{"formula": "AuAsO4", "sg": "I-4, No. 82", "xc": "DFT (r2SCAN)", "largest longitudinal e [C/m²]": 0.26, "largest longitudinal d [pC/N]": 4.0, "largest shear d [pC/N]": 9.3, "size of hydrostatic d [pC/N]": 0.0, "largest longitudinal g [mV m/N]": 65.3, "largest thickness coupling k2 [%]": 1.0}
{"formula": "Ti3InO", "sg": "Cmcm, No. 63", "xc": "DFT (r2SCAN)", "rms displacement along one axis at 298 K (Ti) [Å]": 0.070, "rms displacement along one axis at 298 K (In) [Å]": 0.073, "rms displacement along one axis at 298 K (O) [Å]": 0.074}
{"formula": "lanthanum tetraphosphate", "sg": "C2/c, No. 15", "xc": "DFT (r2SCAN)", "mean phonon frequency (La) [cm-1]": 139, "mean phonon frequency (P) [cm-1]": 643, "mean phonon frequency (O) [cm-1]": 509}
{"formula": "CsBi2CuS4", "sg": "Cmc21", "xc": "r2SCAN+rVV10", "volume [Å³ per atom]": 25.9, "experiment": "volume 26.35 Å³/atom (diffraction)"}